First-principles data

## hexagonal LaCl3 in No. 176, neutral V_{La} center, 24-site supercell
PBE results
net spin moment of the cell: 2.997 μB
largest spin moment on one atom: 0.258 μB

## 3C-SiC in No. 216
PBEsol results
volume: 10 Å³/atom
experiment: volume = 10.35 Å³/atom (diffraction)

## TaSbO5 in C2/m, neutral Ta-on-Sb antisite, 28-atom cell, from the pure elements
PBE results
remark: doubtful
formation energy: -5.8 eV

## Li3Cl2I(110) surface in No. 139, 11.0 Å slab
r²SCAN results
surface energy: 0.0 J/m2

## NiAgCu2(110) surface in No. 99, 5.7 Å slab
MACE-MPA-0 (machine-learned potential) results
surface energy: 1.2 J/m2

## AlIn2Ga3N6 in C2/m
r2SCAN+D3(BJ) results
remark: doubtful: the cell is unstable against strain in DFT
shear modulus (Hill average): 98.59 GPa
Young's modulus (Hill average): 258.2 GPa
Poisson's ratio (Hill average): 0.309
longitudinal speed of sound in a polycrystal: 6.926 km/s
transverse speed of sound in a polycrystal: 3.640 km/s
elastic Debye temperature: 558.3 K

## AgTiGe, slab model of the (10-10) surface, ~12 Å thick, indexed on the ordered crystal's axes, outermost Ag replaced by Zn
r²SCAN results
remark: doubtful
work function: 4.2 eV

## ordered Cs0.5Rb0.5NiCl3 in No. 187
r²SCAN results
density: 3.509 g/cm³
mean distance to the nearest neighbour: 2.638 Å
lattice constant a: 7.114 Å
lattice constant c: 5.922 Å
mean distance from Cs to its 12 nearest neighbours: 3.628 Å
mean distance from Rb to its 12 nearest neighbours: 3.626 Å